Formula  Symmetry  Case  Functional  Calculated minimum direct energy gap [eV]  expt.
GeSc₂Te₄  -  nanosheet  HSEsol  1.759  -
orthorhombic PbGeO₂  Cmc2₁  -  HSE06@PBE  2.565  -
trigonal Zn₃MgO₄  P3m1  ε_biax = +2.4% in the (0001) plane  GW (G0W0 from PBEsol)  2.337  Zn3MgO4 (alloy, P63mc): band gap 3.83 eV (film, optical absorption)
monoclinic Zn₃MgS₄  Pm  -  RPBE  2.422  Zn0.75Mg0.25S (alloy, P63mc): band gap 3.95 eV (film, 300 K, optical transmission)
trigonal Ga₃InP₄  P3m1  -  r²SCAN  1.255  -
Cs2CuNbSe4  Fddd  -  LDA  2.004  -
trigonal ZnHgCdS₃  P3m1  ε_biax = -2.4% in the (0001) plane  PBE0  1.990  -
SnSb2S2Te2  -  sheet  r2SCAN+rVV10  0.545  -
tetragonal HgMgS₂  P4̄m2  ε_biax = -3.6% in the (001) plane  HSE06@PBE  2.114  -
rhombohedral AlInPAs  R3m  -  PBE0  2.221  -
3C-silicon carbide  -  -  GFN1-xTB (tight binding)  3.830  smallest direct gap 6.0 eV (3C, 298 K)
orthorhombic HfSi₂O₆  C222  -  SCAN  5.715  -
cubic TlYRbCsCl₆  F4̄3m  -  rev-vdW-DF2  3.955  -
trigonal Cd₄S₃Se  P3m1  ε_biax = -1.5% in the (0001) plane  PBE  0.688  -
rhombohedral Cs₆OCl₄  R3̄c  -  PBE0@PBE  4.462  -
hexagonal ZrLa₂N₂S₂  P6̄m2  -  HSE06  1.144  -
cubic barium zirconate  Pm3̄m  ε_biax = -1.5% in the (001) plane  GW (G0W0 from PBEsol)  4.982  unstrained BaZrO3 (cubic perovskite, Pm-3m): smallest direct gap 4.86 eV (UV-visible transmittance)
CuPt-ordered GaInSb₂  -  4 GPa  B3LYP  0.712  Ga0.5In0.5Sb (alloy, F-43m) at ambient pressure: band gap 0.34 eV
CaCd2As2  P-3m1  -  PBEsol+D3(BJ)  0.408  -
InAl2As3  P3m1  on the lattice of GaAl2As3  GW (G0W0 from PBE)  2.103  -
Na2Au2SeTe  P4mm  -  HSE06  0.180  -
Bi2OSeTe  R3m  -  PBE+D3  1.150  -
rutile titanium dioxide  -  -  PBEsol  1.869  smallest direct gap 3.2 eV (rutile)
orthorhombic Cd₃TeS₂  Cmc2₁  -  HSE06@PBE  1.766  -